DFT results

According to r2SCAN, a neutral Ga-site vacancy (site 1 of 4) in tetragonal AlGa9Mg2 (No. 123) (24 atoms/cell) has a near-Fermi-level density of states (DOS, window half-width ≈ 0.4 eV) of 0.359 states/eV per atom.
At the HSE06 level, a monoclinic CrCoP2(0 0 1) slab (No. 11) (11.6-Å-thick slab) shows a theoretical VBM–CBM gap of 0.0 eV.
At the PBEsol level, hexagonal Hf3N (No. 182) shows a bulk modulus B of 163 GPa.
According to r2SCAN, Rh substituting for Mo in MoIr3 (P63/mmc) (1 in 6) has a length of lattice vector a of 5.502 Å, a c of 4.380 Å, a mean distance between the dopant and its 12 nearest neighbours of 2.741 Å and a relative change in mean atomic volume of -0.215 %.
At the BEEF-vdW level, an orthorhombic Ce2LiO3H(1 0 0) slab (No. 71) (3.4-Å-thick slab) (remark: doubtful: it includes the strain energy of another functional's geometry) shows an E_surf of 0.8 J/m^2.
According to r2SCAN, a neutral Te vacancy (next to 3 Cd and 3 Pb) in Pb2CdSeTe2 (P3m1) (24-atom cell, from the pure elements) has a formation energy of 2.1 eV.
According to r2SCAN, rhombohedral BeCs4P2 (No. 166) has an electron effective mass m* of 0.38 m_e.
At the rMS-RPBEl level, a monoclinic HfKO3(1 1 0) slab (No. 15) (7.7-Å-thick slab) shows an ionisation energy of 4.0 eV.
In experiments on ZnMgO2 (alloy, P63mc), the band gap is 4.5 eV (film). According to GW (G₀W₀@r²SCAN), an orthorhombic ZnMgO2(1 0 0) slab (No. 51) (10.6-Å-thick slab) has a theoretical minimum direct band gap of 5.013 eV.
According to OFR2, neutral Pd on the Ge site in cubic PdGeTe (No. 198) (24-atom cell, μi = μi(pure element)) (remark: doubtful: it includes the strain energy of another functional's geometry) has a formation energy of 1.1 eV.
According to r2SCAN, monoclinic RuMo4Ti3N8 (No. 8) has a length of lattice vector a of 22.68 Å, a cell length b of 2.873 Å and a c of 4.928 Å.
According to PBEsol, a tetragonal Zn4Ag3Pt(1 1 0) slab (No. 123) (4.1-Å-thick slab) (remark: doubtful) has a near-Fermi-level density of states (DOS, window half-width ≈ 0.2 eV) of 0.390 states/eV per atom.